At the DFT-PBE level, K2AuBi (Cmcm) shows a theoretical E<sub>g</sub>^dir of 0.96 eV.
According to hybrid DFT (HSE06), K<sub>2</sub>SiF<sub>6</sub> (P-3m1) has a theoretical E<sub>g</sub>^dir of 10.04 eV. As measured, K2SiF6 (Fm-3m) has an optical gap of 9.6 eV (powder, 7.3 K, exciton peak in synchrotron VUV luminescence excitation spectrum).
According to HSEsol, CuRb<sub>2</sub>P<sub>3</sub>S<sub>9</sub> (P1) has a theoretical E<sub>g</sub>^dir of 3.46 eV, a crystallographic density D<sub>x</sub> of 2.27 g/cc and a formation energy ΔE<sub>cp</sub> relative to the most competing phases of 10 meV per atom.
At the hybrid DFT (HSE06) level, Mg3TeO6 (R-3) shows a theoretical E<sub>g</sub>^dir of 5.34 eV.
At the DFT-PBE level, LiMoF4 (P2/c) shows a theoretical E<sub>g</sub>^dir of 1.32 eV.
According to hybrid DFT (HSE06), Be<sub>2</sub>K<sub>2</sub>O<sub>3</sub> (P2<sub>1</sub>/c) has a theoretical E<sub>g</sub>^dir of 5.29 eV.
At the hybrid DFT (HSE06) level, MgYKTe<sub>3</sub> (Cmcm) shows a theoretical E<sub>g</sub>^dir of 2.45 eV.
According to hybrid DFT (HSE06), MgSrTe<sub>2</sub> (P2<sub>1</sub>/c) has a theoretical E<sub>g</sub>^dir of 2.71 eV.
According to hybrid DFT (HSE06), wurtzite-derived β-GaCuO<sub>2</sub> has a theoretical E<sub>g</sub>^dir of 1.75 eV. As measured, GaCuO2 (Pna21) has a band gap of 1.47 eV (powder, diffuse reflectance absorption edge).
According to DFT (r2SCAN), IrLaH<sub>6</sub> (Pa-3) has a theoretical E<sub>g</sub>^dir of 3.07 eV.
At the DFT (r2SCAN) level, Pb2TiTcO6 (Pc) shows a theoretical E<sub>g</sub>^dir of 1.52 eV.
According to r²SCAN+U, NiLiPO<sub>4</sub> (Cmcm) has a theoretical E<sub>g</sub>^dir of 4.02 eV. In the lab, NiLiPO4 (Pnma) shows an optical gap of 5.1 eV (powder, main absorption edge in diffuse reflectance).
According to HSEsol, MgCu<sub>2</sub>SiTe<sub>4</sub> (I-4) has a theoretical E<sub>g</sub>^dir of 1.64 eV, a crystallographic density D<sub>x</sub> of 5.26 g/cc and a formation energy ΔE<sub>cp</sub> relative to the most competing phases of 16 meV per atom.
According to hybrid DFT (HSE06), GaScBi<sub>2</sub>O<sub>6</sub> (R3) has a theoretical E<sub>g</sub>^dir of 4.27 eV.
At the DFT (r2SCAN) level, VOBr (Pmmn) shows a theoretical E<sub>g</sub>^dir of 0.88 eV.
According to r²SCAN+U, V<sub>3</sub>Ac<sub>2</sub>Na<sub>2</sub>O<sub>10</sub> (I4/mmm) has a theoretical E<sub>g</sub>^dir of 0.90 eV.